Simulation summary

compound & space group & case & experiment & method & remark & result \\
\hline
hexagonal-diamond Ge & P63/mmc & +2.4% uniaxial strain along [11-20] & - & r²SCAN & - & E_strained − E_unstrained 5.278 meV/atom; axial stress under uniaxial loading (tensile positive) 3.113 GPa \\
fluorite TiO₂ & - & - & TiO2 (anatase, I41/amd): hole mass 0.8 m_e & r²SCAN & - & hole effective mass (harmonic mean over directions) 0.572 m₀ \\
trigonal HfSSe & No. 156 & - & - & optB88-vdW & - & volume per atom 23.9 Å³/atom \\
GeSnO2 & P21/m & - & - & HSE06@PBE & - & calculated electronic band gap 1.14 eV \\
trigonal Sc₂Ge₂Te₅ & No. 164 & - & - & r2SCAN+rVV10 & - & hole effective mass (harmonic mean over directions) 0.616 m₀ \\
trigonal Sn₃Si₃C₂ & No. 156 & - & - & PET-OMat-S (machine-learned potential) & - & volume per atom 18.3 Å³/atom \\
orthorhombic Fe₃Mn & No. 25 & +0.8% biaxial strain in the (010) plane & - & GGA-PBEsol & - & electronic density of states near the Fermi level (within about 0.2 eV) 1.109 states/eV per atom; avg. Fermi velocity vF 3.040 10⁵ m/s; E_strained − E_unstrained 2.867 meV/atom; average in-plane stress (tensile positive) 5.446 GPa \\
GeSb₂Se₄ & - & two-dimensional structure & - & RPBE & doubtful & IP 4.71 eV \\
monoclinic Hg₂Cd₂STe₃ & No. 6 & -1.2% biaxial strain in the (100) plane & - & GGA-PBEsol & - & unit cell dimension a 6.425 angstrom; length of lattice vector b 4.442 angstrom; lattice parameter c 8.911 angstrom; ρ_calc 6.797 g/cc; average nearest-neighbour interatomic distance 2.672 angstrom; min. Hg–1NN distance 2.570 angstrom \\
rhombohedral SnPtLa₂O₆ & No. 148 & - & - & SevenNet-0 (machine-learned potential) & - & ΔEf -2.17 eV atom⁻¹ \\
sinoite (Si₂N₂O) & - & - & - & vdW-DF & - & electron band mass 0.59 m₀ \\
tetragonal ZnMgO₂ & No. 115 & -1.6% biaxial strain in the (110) plane & ZnMgO2 (alloy, P63mc): band gap 4.5 eV (film) & WC & - & calculated smallest direct gap 1.790 eV \\
tetragonal MoMgCd₂O₆ & No. 87 & - & - & GGA-PBE & - & ΔEf -1.70 eV atom⁻¹ \\
monoclinic TiWTa₂O₈ & No. 6 & - & - & MACE-MPA-0 (machine-learned potential) & doubtful: it relaxed to a cell whose proportions differ from the given one's by over 8%; without LO-TO splitting & top zone-centre optical mode 676 cm^-1 \\
hexagonal Co₄GeSi & No. 187 & - & - & MACE-MPA-0 (machine-learned potential) & - & volume per atom 11.3 Å³/atom \\
PdF2 & P42/mnm & on the lattice of CoF2 & - & GGA-PBE & - & electronic density of states near the Fermi level (within about 0.2 eV) 0.666 states/eV per atom \\
SnSSe & P2/m & - & - & PBE+D3 & - & volume per atom 25.0 Å³/atom \\
SnWO5 & Pm & +2.4% uniaxial strain along [100], other dimensions held & - & GGA-PBE & - & calculated electronic band gap 0.70 eV \\
rhombohedral HfLi₂TeO₆ & No. 146 & - & a = 5.164, c = 13.782 Å (powder XRD) & r²SCAN & - & ρ_calc 6.573 g/cc; average nearest-neighbour interatomic distance 1.944 angstrom; unit cell dimension a 5.140 angstrom; lattice parameter c 13.78 angstrom; ⟨d⟩ from the Hf site to its 6 NNs 2.067 angstrom \\
GaSe & - & two-dimensional structure & - & PBEsol+D3 & - & min. optical phonon freq. at Γ (imag. as negative) 54.70 cm^-1 \\
monoclinic Mo₄Te₇S & No. 8 & +3% biaxial strain in the (001) plane, other dimensions held & - & HSE06@PBE & doubtful: the step to a band edge, which was taken from another method's bands, may not hold here & calculated electronic band gap 1.02 eV \\
trigonal ScLaO₃ & No. 164 & - & - & PET-OMat-S (machine-learned potential) & without LO-TO splitting & top zone-centre optical mode 609 cm^-1 \\
trigonal AlInPAs & No. 156 & +0.5% biaxial strain in the (0001) plane & - & GGA-PBEsol & - & min. optical phonon freq. at Γ (imag. as negative) 58.47 cm^-1 \\
orthorhombic AlGa₂As₃ & No. 44 & +1.5% biaxial strain in the (001) plane & - & GGA-PBE & - & volume per atom 24.3 Å³/atom \\
TlAlSiO4 & P63 & - & TlAlSiO4 (P21/c): volume 15.04 Å³/atom (diffraction) & SevenNet-l3i5 (machine-learned potential) & - & volume per atom 15.6 Å³/atom \\
orthorhombic In₃Ga₂BN₆ & No. 38 & - & - & PET-OMAD-S (machine-learned potential) & - & volume per atom 10.9 Å³/atom \\
trigonal Zn₃HgS₄ & No. 156 & +1% biaxial strain in the (10-10) plane & - & MACE-MPA-0 (machine-learned potential) & - & volume per atom 22.0 Å³/atom \\
monoclinic TaAlSr₂S₆ & No. 12 & - & - & GGA-PBEsol & - & calculated smallest direct gap 0.647 eV \\
B2 TiNi & - & - & TiNi (P21/m): volume 13.68 Å³/atom (diffraction) & GGA-PBEsol & - & volume per atom 13.1 Å³/atom \\
monoclinic Pt₂Ti₂S₇Se & No. 8 & on the lattice of Sn2Pt2S7Se & - & GGA-PBE & - & calculated smallest direct gap 0.661 eV \\
orthorhombic Sn₂SeTe & No. 38 & - & - & rev-vdW-DF2 & - & volume per atom 29.5 Å³/atom \\
tetragonal In₄CuAg & No. 97 & +3% uniaxial strain along [001] & - & PET-MAD-S 1.6 (machine-learned potential) & - & volume per atom 21.2 Å³/atom \\